Calculated properties

PET-OMAD-S+D3(BJ) (machine-learned potential) gives HfSSe (P3m1) (+1% isotropic strain within the (0001) plane) a volume per atom of 21.7 Å³ per atom.
PBEsol predicts that RhPtCu2Te8 (C2/m) has a computed band gap of 0.00 eV.
PBEsol predicts that stannite-type Cu2ZnSiTe4 (uniaxial [110] strain of +0.75%) (remark: without LO-TO splitting) has an ω_max(Γ) of 343 cm-1.
r2SCAN+SOC predicts that Heusler ScPd2Sn (Fm-3m) has an E_form of -0.90 eV/atom.
PBEsol predicts that Li2RuGa3 (R-3m) has a volume per atom of 15.9 Å³ per atom.
PET-OMAD-S (machine-learned potential) predicts that Ca2LaSe3 (Immm) has a bulk elastic modulus of 55 GPa.
PET-MAD-S 1.6+D3(BJ) (machine-learned potential) predicts that ZnSiN2 (I-42d) has a shear modulus (VRH average) of 121.8 GPa, an E_Hill of 306.2 GPa, an elastic constant C11 of 315.6 GPa, an elastic constant C12 of 151.0 GPa, an elastic constant C13 of 165.2 GPa and an elastic constant C33 of 293.6 GPa.
SevenNet-l3i5 (machine-learned potential) gives Au2Ag3In (P-6m2) a min. optical phonon freq. at Γ (imag. as negative) of 25.30 cm-1.
PBEsol predicts that Cu2ZnPbS4 (I-4) (remark: without LO-TO splitting) has an ω_max(Γ) of 306 cm-1.
PBEsol gives Mg4RhAu (P4/mmm) (on the lattice of Mg4RhCu) an average DOS within approximately ±0.2 eV of the Fermi level of 0.263 states/eV per atom, an intraband plasma frequency ωp (isotropic average) of 5.628 eV, an ab-plane unscreened plasma frequency of 5.859 eV, a c-axis unscreened plasma energy of 5.136 eV, an orientationally averaged ρλ figure of merit of 14.54 10⁻¹⁶ Ω m² and a bulk resistivity × MFP, basal plane of 13.21 10⁻¹⁶ Ω m².
r2SCAN predicts that Cu2GeS3 (copper germanium sulfide) (Imm2) (uniaxial [010] strain of -0.75%) has a min. optical phonon freq. at Γ (imag. as negative) of 68.43 cm-1.
BEEF-vdW predicts that Nb2InC (R3m) has an average DOS within approximately ±0.4 eV of the Fermi level of 0.416 states/eV per atom.
PBEsol gives Zr5RuAl4 (P4/mmm) a bulk resistivity at room temperature of 62.2 micro-ohm cm.
LDA gives NiCuIn4 (P4/mmm) an average DOS within approximately ±0.2 eV of the Fermi level of 0.338 states/eV per atom.
r2SCAN gives Al6PAs5 (P3m1) an average electron effective mass of 0.39 m_0.
r2SCAN predicts that MnRh2Al3 (P4/mmm) (+3% biaxial strain in the (110) plane) has a strain perpendicular to the (110) plane of -1.887 %.
HSE06 gives A15 Zr3Au (Pm-3n) a computed band gap of 0.00 eV. Measurements on it find a band gap of 0 eV (a metal, no gap).
MACE-MPA-0 (machine-learned potential) gives RbMgP3O6 (R3) a min. optical phonon freq. at Γ (imag. as negative) of 77.73 cm-1.
SevenNet-0 (machine-learned potential) predicts that KMgN3O6 (R3) has a volume per atom of 13.2 Å³ per atom.
PBEsol gives ordered YSc0.5In0.5N2 (Cmmm) a min. optical phonon freq. at Γ (imag. as negative) of 86.04 cm-1.
HSE06+D3(BJ) gives As4S3O (P1) (+3% biaxial strain in the (001) plane) a computed lowest direct band-gap energy E_dir of 0.986 eV, a strain energy Es of 10.38 meV/atom and an average in-plane stress (tensile positive) of 2.544 GPa.
r2SCAN predicts that ordered Mg0.5Cd0.5S (P-4m2) (ε_biax = -3.6% in the (001) plane, all other strains zero) has a computed lowest direct band-gap energy E_dir of 2.854 eV.
RPA@r2SCAN gives infinite-layer SrCuO2 an E_form of -1.91 eV/atom.
MACE-MPA-0 (machine-learned potential) predicts that TiFeIrIn (F-43m) has an ω_max(Γ) of the simulation cell of 220.3 cm-1.